Calculated properties

According to optB86b-vdW, the Sr-Cd compound SrCd5 (P6/mmm) has a formation enthalpy of -0.2 eV per atom.
According to PET-OMAD-S (machine-learned potential), stannite-type Ag2GeSe4Zn has a formation enthalpy of -0.3 eV per atom.
According to DFT (PBEsol), ScPt2Ga (I-4m2) has a formation enthalpy of -1.0 eV per atom.
At the DFT (PBEsol) level, the Fe-Ni compound FeNi4 (Immm) shows a formation enthalpy of 0.0 eV per atom.
According to MACE-MPA-0+D3(BJ) (machine-learned potential), Hf2TiSiC4 (P3m1) (remark: doubtful: it relaxed to a cell whose proportions differ from the given one's by over 8%) has a formation enthalpy of -0.1 eV per atom.
According to mBEEF, NaHf2N3 (P-3m1) has a formation enthalpy of -1.6 eV per atom.
At the RPA@r2SCAN level, sodium aluminum hydride (NaAlH4) (Cmcm) shows a formation enthalpy of -0.2 eV per atom. Measurements on NaAlH4 (I41/a) find a formation enthalpy of -113 kJ/mol.
At the DFT (PBEsol) level, AsBrCl5MgRb (P1) shows a formation enthalpy of -1.4 eV per atom.
At the HSE06 hybrid DFT level, the Ca-Pt-Zn compound CaPt2Zn3 (P6/mmm) shows a formation enthalpy of -0.7 eV per atom.
According to DFT (PBEsol), Cs3Na3As2 (R-3m) has a formation enthalpy of -0.3 eV per atom.
According to SevenNet-0 (machine-learned potential), Ca2Al3Ge (P-6m2) (remark: doubtful: it relaxed to a cell whose proportions differ from the given one's by over 8%) has a formation enthalpy of -0.4 eV per atom.
At the AM05 level, the Ti-Nb-Pt-Al compound TiNbPtAl5 (Pmm2) shows a formation enthalpy of -0.5 eV per atom.
According to WC, In2AlP2N (P3m1) (remark: doubtful: it includes the strain energy of another functional's geometry) has a formation enthalpy of -0.1 eV per atom.
At the DFT-LDA level, B4InN5 (Imm2) shows a formation enthalpy of -1.0 eV per atom.
According to optB88-vdW, the Cs-Ag-Bi compound CsAg5Bi2 (P3m1) (remark: doubtful: it includes the strain energy of another functional's geometry) has a formation enthalpy of 0.1 eV per atom.
At the RPA@r2SCAN level, Rb2NbO3F (I4mm) shows a formation enthalpy of -2.7 eV per atom.